First-principles data

| Compound | Symmetry | System | measured | Theory | Remark | Result |
|---|---|---|---|---|---|---|
| Sn3Se2Te | P-3m1 | - | - | GGA-PBE | - | atomic volume 29.3 Å³ per atom |
| zincblende silver chloride | - | - | - | GGA-PBE | - | total energy with respect to the Cmcm structure -59.75 meV per atom |
| lithium chloride (LiCl) | P6_3mc | -0.8% axial strain in the [0001] direction | LiCl (P63mc): a = 3.852, c = 6.118 Å (film, 223 K, powder X-ray diffraction); unstrained LiCl (rock salt, Fm-3m): density = 2.073 g/cm³ (295 K, X-ray density) | GGA-PBE | - | a 3.932 Å; cell length c 6.227 Å; ρ 1.688 g/cc; average distance from each atom to its closest neighbor 2.384 Å; minimum distance from Li to its nearest neighbors 2.384 Å; longest Li–neighbour distance in the first coordination sphere 2.386 Å |
| Fe8WMoNb2 | P3m1 | using the Hf2MoWFe8 cell parameters | - | GGA-PBEsol | doubtful | average distance from each atom to its closest neighbor 2.458 Å; mean bond length between the Nb site and its 16 nearest neighbours 2.799 Å |